Simulation summary

Q: What does GGA-PBEsol give for chalcopyrite magnesium silicon diphosphide (-1.5% uniaxial strain parallel to [001])?
A: The volume per atom is 21 Å³/atom.
Experimentally, unstrained MgSiP2 (I-42d) has a volume of 20.65 Å³/atom (diffraction).

Task: estimate the r2SCAN meta-GGA result for Hg2Cd3S4Se (R3m) (cell parameters taken from Hg2Zn3S4Se).
Answer: ⟨dNN⟩ 2.429 Å and Cd-site bond length averaged over the 4 nearest neighbours 2.434 Å

Q: What does HSE06 hybrid DFT give for Cu2AlInSe4 (I-4)?
A: The calculated band gap is 1.5 eV.

Task: estimate the r2SCAN meta-GGA result for Fr2ZnCdI6 (P-3m1).
Answer: density ρ 5.355 g/cm^3, ⟨dNN⟩ 3.154 Å, a 8.347 Å, lattice parameter c 7.120 Å and Cd-site bond length averaged over the 6 nearest neighbours 2.987 Å

Q: What does GGA-PBEsol give for Au2HgCl3I (P1) (remark: doubtful: it relaxed to a cell whose proportions differ from the given one's by over 8%)?
A: The hole effective mass mh* harmonically averaged over directions is 2.104 m_e, the VRH shear modulus G is 2.91 GPa, the E_VRH is 7.51 GPa, the Poisson's ratio νH in the Hill approximation is 0.292 and the longitudinal sound velocity vl (polycrystalline) is 1.217 km/s.

Q: What does SevenNet-l3i5 (machine-learned potential) give for RuPb2 (I4/mcm)?
A: The C44 is 13.65 GPa, the highest Gamma-point phonon wavenumber of the calculated cell is 161.9 cm⁻¹, the Poisson's ratio νH in the Hill approximation is 0.407, the longitudinal sound velocity vl (polycrystalline) is 2.896 km/s, the shear sound speed (polycrystalline) is 1.144 km/s and the elastic-constant Debye temperature TD is 136.5 K.

Task: estimate the MACE-MPA-0 (machine-learned potential) result for V4MoAl (P4/mmm) (at 4 GPa) (remark: without LO-TO splitting).
Answer: highest-frequency Γ mode without LO–TO splitting 350 cm⁻¹

Task: estimate the HSE06 hybrid DFT result for NiZnAl (Imma).
Answer: ΔEf -0.3 eV/atom

Task: estimate the GGA-PBEsol result for PdPtAgZn (I4/mmm).
Answer: volume per atom 15 Å³/atom

Q: What does r2SCAN meta-GGA give for FeCo2Mg4 (I4/mmm) (on the lattice of FeCo2Al4)?
A: The net magnetic moment μ is 0.4 μB/atom.

Q: What does r2SCAN meta-GGA give for lithium metahafnate (Cmmm) (remark: without LO-TO splitting)?
A: The highest-frequency Γ mode without LO–TO splitting is 657 cm⁻¹.

Task: estimate the optPBE-vdW result for KNaOsO4 (I-4).
Answer: frequency of the lowest Γ-point optical mode (negative values denote imaginary frequencies) 105.2 cm⁻¹

Task: estimate the r2SCAN meta-GGA result for kesterite copper zinc tin selenide (under biaxial strain of -1% in the (001) plane).
Answer: a 5.642 Å, lattice parameter c 11.52 Å, density ρ 5.678 g/cm^3, ⟨dNN⟩ 2.434 Å, minimum first-shell coordination distance d_min of Cu 2.405 Å and longest Cu bond length in the first coordination shell 2.409 Å
As measured, unstrained Cu2ZnSnSe4 (I-4) has a = 5.696, c = 11.385 Å (powder, XRD). As measured, unstrained Cu2ZnSnSe4 (tetragonal, I-4) has a density of 5.68 g/cm³.

Task: estimate the PET-OMat-S (machine-learned potential) result for Ta4AuC2As (P-6m2) (remark: without LO-TO splitting).
Answer: highest-frequency Γ mode without LO–TO splitting 654 cm⁻¹

Q: What does MS2 give for Na2BiH (I4mm)?
A: The hole effective mass mh* harmonically averaged over directions is 0.224 m_e.

Task: estimate the N12 result for Hf2RuTiO8 (Cmmm).
Answer: average DOS within approximately ±0.4 eV of the Fermi level 0.279 states/eV per atom, spin polarization around the Fermi energy -91.19 % and largest on-site spin moment 1.401 μB

Task: estimate the HSE03 result for CaMgPH (R-3m).
Answer: calculated lowest direct bandgap 2.947 eV

Q: What does GGA-PBEsol give for germanium oxide (Pbca) (remark: without LO-TO splitting)?
A: The highest-frequency Γ mode without LO–TO splitting is 814 cm⁻¹.
When GeO2 (rutile, P42/mnm) is measured, the highest zone-centre phonon is 870 cm⁻¹ (single crystal, B2g, Raman).

Q: What does GGA-PBEsol give for Tl2Au2Se3S (Amm2) (-1.2% uniaxial strain parallel to [010])?
A: The volume per atom is 25 Å³/atom.

Task: estimate the rev-vdW-DF2 result for TiPt2Se6 (P-3m1) (under 6 GPa).
Answer: calculated band gap 0.0 eV

Q: What does PET-OMat-S (machine-learned potential) give for In4N2PAs (Cm)?
A: The ΔEf is 0.1 eV/atom.

Q: What does GGA-PBEsol give for In2C3N6 (R-3c)?
A: The ΔEf is 0.0 eV/atom.

Task: estimate the GGA-PBEsol result for B6AsN5 (P31m).
Answer: calculated Vickers hardness (empirical relation) 42.49 GPa, longitudinal sound velocity vl (polycrystalline) 12.84 km/s, shear sound speed (polycrystalline) 8.249 km/s and elastic-constant Debye temperature TD 1408 K

Q: What does GGA-PBEsol give for Ti2CuPdAl2 (C2/m)?
A: The bulk modulus B0 is 141 GPa.